Simulation summary

Within r2SCAN meta-GGA, manganese titanium selenide (Mn2TiSe4) (Cm, No. 8) is found to have a formation energy per atom of -1.0 eV atom⁻¹.
lithium manganese titanium oxide (Li5Mn3Ti2O10) (P-1, No. 2) was studied in r2SCAN+U, where its elastic shear modulus equals 59 GPa and its elastic modulus (E) equals 149 GPa.
Within r2SCAN meta-GGA, CsCl-type SmCd (Pm-3m, No. 221) is found to have a bulk elastic modulus of 56 GPa.
Within r2SCAN+U+rVV10, CuC5H6O4·H2O (P21/c, No. 14) is found to have a formation energy per atom of -0.7 eV atom⁻¹.
Within r2SCAN+DMFT at 600 K with a fixed double counting, titanium molybdenum arsenide (TiMoAs2) (Pmc21, No. 26) is found to have a relative DMFT spectral weight of the magnetic ions at the poorer gap edge (taken as 0 for no gap or a gap set by a wide band) of 0.00 %.
Cs3OI (P63/mmc, No. 194) was studied in r2SCAN+rVV10, where its bulk elastic modulus equals 13 GPa.
Within diffusion Monte Carlo on cohesion (with LDA's fixed nodes, against r2SCAN), B2 magnesia is found to have a change in cohesive energy on going from DFT to diffusion QMC of -0.11 eV atom⁻¹.
AgCu2PS4 (Pmn21) was studied in r2SCAN meta-GGA, where its S release energy relative to solid S equals 0.51 eV per S atom and its first-step mass loss due to S release equals 12.0 %.
Experimentally, CdSe0.8Te0.2 (alloy, P63mc) has a band gap of 1.56 eV (film, optical absorption). Within r2SCAN meta-GGA, Cd5TeSe4 (I-4, No. 82) is found to have a theoretical energy gap of 1.0 eV.
intermetallic Li3RhAl4 (I4/mmm, No. 139) was studied in r2SCAN meta-GGA, where its elastic shear modulus equals 59 GPa and its elastic modulus (E) equals 142 GPa.
Within derived from diffusion Monte Carlo on cohesion (with LDA's fixed nodes) and from the RPA on formation and cohesion (on r2SCAN's orbitals), Be2Si2As3P (C2, No. 5) is found to have a RPA underbinding in the cohesive energy of 0.13 eV atom⁻¹.
Within HSE06 hybrid DFT, yttrium vanadium oxide (Y2VO5) (C2/c, No. 15) (remark: the magnetic order is undecided) is found to have a largest atomic magnetic moment of 0.71 Bohr magnetons, a magnetization of 0.10 T and an energy of the lowest non-ferromagnetic order relative to the ferromagnetic state of 0.0 meV per magnetic atom.
titanium nitride (Ti8N5) (P-4m2, No. 115) was studied in r2SCAN meta-GGA, where its volume per atom equals 12 Å^3/atom.
Within RPBE against the same mixture relaxed again, W2C (Pbcn) (compare: mixture) is found to have a RPBE energy relative to the mixture of competing phases of 68 meV per atom.
LiSrAsO4 (P61, No. 169) was studied in diffusion Monte Carlo on cohesion (with LDA's fixed nodes, against r2SCAN), where its change in cohesive energy on going from DFT to diffusion QMC equals 0.02 eV atom⁻¹.
Within r2SCAN meta-GGA, sodalite-type tetracalcium trialuminate is found to have an elastic shear modulus of 35 GPa and an elastic modulus (E) of 95 GPa.
Within a learned potential, quasi-harmonic to first order, on a structure that the potential relaxed and DFT didn't, iron boride (Fe3B2) (P4/mbm, No. 127) is found to have an αc (300 K, MLIP) of 6.2 10⁻⁶/K.
Within r2SCAN+rVV10, mercury zinc sulfide (Hg2ZnS3) (Cmc21, No. 36) is found to have a formation energy per atom of -0.5 eV atom⁻¹.
Within r2SCAN meta-GGA, Ba2TiOF6 (Cc) is found to have a density of 4.89 g/cc, an energy above the convex hull of competing phases of 7 meV per atom and a cohesive energy of 5.67 eV atom⁻¹.
EuCu2O4 (I41/a) was studied in r2SCAN meta-GGA, where its formation energy per atom equals -1.6 eV atom⁻¹.
lithium fluoroborate (LiBF4) (P3121, No. 152) was studied in diffusion Monte Carlo on cohesion (with LDA's fixed nodes), where its diffusion Monte Carlo cohesive energy equals 5.11 eV atom⁻¹.
MnIr2Al4 (R-3m) was studied in r2SCAN meta-GGA, where its r2SCAN saturation magnetization μ_0M_s equals 0.38 T, its magnetic anisotropy field μ₀H_K calculated self-consistently with r²SCAN equals -21.6 T, its upper bound on (BH)_max from self-consistent r2SCAN equals 0 kJ/m³ and its κ (magnetic hardness, r2SCAN, self-consistent) equals 0.00.
Within r2SCAN meta-GGA, manganese cobalt germanide (Mn5Co6Ge) (P-3m1, No. 164) is found to have a bulk elastic modulus of 208 GPa.
Within r2SCAN meta-GGA, Fe2Co3Si (P-3m1) is found to have a theoretical energy gap of 0.0 eV.